Calculated properties

According to PBE+D3, rock salt CaS ((001) biaxial strain, ε = -1.5%) has a mean atomic volume of 22 Å³ per atom. In experiments on unstrained CaS (Fm-3m), the volume is 23.03 Å³/atom (diffraction).
At the DFT (PBEsol) level, hcp Mg (P63/mmc) (-2.4% biaxial strain in the (11-20) plane) shows a mean atomic volume of 22 Å³ per atom. Experiment gives unstrained Mg (P63/mmc) a volume of 23.79 Å³/atom (diffraction).
According to HSE06@PBE, BaSr2Sn3O9 (P4/mmm, #123) has a computed band gap E_g of 2.9 eV.
According to DFT (PBE), Sc12MnCoTe4 (P-62m, #189) (under an applied pressure of 4 GPa) has a computed band gap E_g of 0.0 eV.
According to DFT-LDA, AlB7N8 (Imm2, #44) (under an applied pressure of 8 GPa) (remark: doubtful) has a hole effective mass m_h* harmonically averaged over directions of 1.302 m₀.
According to DFT (PBE), HfGe4SiN8 (C2/m, #12) has a hole effective mass m_h* harmonically averaged over directions of 0.457 m₀.
According to DFT (PBE), LaScO3 (R-3c) has a hole effective mass m_h* harmonically averaged over directions of 0.849 m₀.
At the DFT (PBEsol) level, zinc blende AlP (F-43m, #216) (-4.5% uniaxial strain parallel to [110]) shows a low-frequency dielectric constant of 10. In experiments on unstrained AlP (F-43m), the static permittivity is 9.8 (300 K).
According to DFT (PBEsol), MnCoPtNi (Pmmm, #47) has a highest spin moment of any atom of 2.783 μ_B.
According to MACE-MPA-0 (machine-learned potential), Pb2TiSiO6 (Fm-3m) has a lowest q = 0 optical phonon frequency ν_opt (minus sign if imaginary) of 50.74 cm^-1.
At the DFT (PBEsol) level, CsCl-type CoSi (Pm-3m) shows an electronic density of states near the Fermi level (within about 0.2 eV) of 0.880 states/eV per atom, an average v_F of 2.492 10⁵ m/s, a spin polarisation near the Fermi level of -55.19 % and a highest spin moment of any atom of 0.539 μ_B.
According to DFT (PBEsol), V2GeO (Cmmm, #65) has a lattice parameter a of 5.103 Å, a lattice parameter b of 7.322 Å, a c of 2.612 Å, a D_calc of 6.484 g/cm³, a nearest-neighbor distance averaged over all atoms of 2.117 Å and a distance from germanium to the closest atom in its first coordination shell of 2.538 Å.
According to r2SCAN meta-GGA, IrAl3 (R-3m, #166) (-2.4% uniaxial strain parallel to [1-100]) has an average Poisson strain of 0.521 %.
At the DFT (PBEsol) level, MgZnO2 (P3m1) shows a lattice parameter a of 3.267 Å, a c of 5.129 Å, a D_calc of 4.261 g/cm³, a nearest-neighbor distance averaged over all atoms of 1.973 Å, a distance from oxygen to the closest atom in its first coordination shell of 1.965 Å and a distance from oxygen to the furthest atom in its first coordination sphere of 1.989 Å.
At the DFT (PBEsol) level, NiPtAg2Ru4 (P4/mmm, #123) shows a D_calc of 12.80 g/cm³, a nearest-neighbor distance averaged over all atoms of 2.632 Å, a lattice parameter a of 4.595 Å, a c of 10.74 Å and an average distance from the Ru site to its first coordination shell of 2.802 Å.
At the DFT (PBE) level, HfWO4 (P21, #4) shows a distance from hafnium to the furthest atom in its first coordination sphere of 2.238 Å.
According to TPSS, L12 Ni3Pt (Pm-3m, #221) has a net magnetic moment μ of 0.6 μ_B/atom. Experimentally, it has a saturation moment per atom of 0.415 μB (Cu3Au type, 0 K, ordered state).
According to DFT (PBE), LaAg2In (Fm-3m) (+2.25% biaxial strain in the (110) plane) has a D_calc of 8.017 g/cm³, a nearest-neighbor distance averaged over all atoms of 3.095 Å, a distance from lanthanum to the closest atom in its first coordination shell of 3.154 Å, a distance from lanthanum to the furthest atom in its first coordination sphere of 3.172 Å and a lattice strain Δd/d_0 of the (110) planes of -2.368 %.
According to mBJ, NiSnO3 (R3c, #161) has a highest spin moment of any atom of 1.775 μ_B.
At the DFT (PBE) level, a free-standing 2D crystal of VNbS4 (ε = +2% along the shortest lattice translation, zero transverse strain) shows a nearest-neighbor distance averaged over all atoms of 2.417 Å, a thickness d from the bottommost to the topmost atom of 3.081 Å, a distance from sulfur to the closest atom in its first coordination shell of 2.403 Å and a distance from sulfur to the furthest atom in its first coordination sphere of 2.477 Å.
At the PBE0 level, rutile GeO2 (+2.4% (001) biaxial strain, out-of-plane dimension fixed) shows a computed E_g (direct) of 3.378 eV. As measured, unstrained GeO2 (rutile, P42/mnm) has a band gap of 4.68 eV (10 K, optical absorption).
At the GW (G₀W₀@PBE) level, CdZnS2 (P3m1) (+1.5% uniaxial strain along [1-100]) shows a computed E_g (direct) of 2.209 eV.
At the PET-OMat-S (machine-learned potential) level, ordered AlP0.5As0.5 (P-4m2, #115) shows a K_0 of 74 GPa.
According to DFT (PBEsol), CuCoPtNi (Pmmm, #47) ((100) biaxial strain, ε = +1.5%) has a total DOS at the Fermi energy of 1.350 states/eV per atom, an average v_F of 2.499 10⁵ m/s, a spin polarisation near the Fermi level of -68.18 % and a highest spin moment of any atom of 1.794 μ_B.
At the PBE+U level, Ba2MnFeF8 (P21/m, #11) shows a computed gap between occupied and unoccupied bands at the sampled k-points (may overestimate the band gap, reported as 0 below 0.1 eV) of 3.34 eV.
According to DFT-LDA, FeNiSi4 (P4/mmm, #123) has a computed band gap E_g of 0.0 eV.
At the PBE+U level, Li4RuMnO6 (C2) shows a formation energy from the elements of -2.0 eV atom⁻¹.
According to DFT (PBEsol), PbSi2Ge3 (I-4m2, #119) has a D_calc of 5.494 g/cm³, a nearest-neighbor distance averaged over all atoms of 2.469 Å, a lattice parameter a of 4.068 Å, a c of 17.58 Å and a ⟨d⟩ from the Pb site to its 4 NNs of 2.664 Å.
According to DFT (PBEsol), KH2N (I-4, #82) (under an applied pressure of 2 GPa) has an electron effective mass of 0.53 m₀.
At the LAK level, Rb2Se (Fm-3m, #225) (lattice fixed to that of Rb2S) shows a computed E_g (direct) of 2.768 eV.
At the DFT-LDA level, Ba2SnTiO6 (Fm-3m, #225) (remark: doubtful: it includes the strain energy of another functional's geometry) shows a structural energy difference relative to the Pmm2 form of -14.55 meV/atom.
According to HSE06@PBE, monoclinic Na2CO3 ((010) biaxial strain, ε = +1%) has a computed E_g (direct) of 5.614 eV.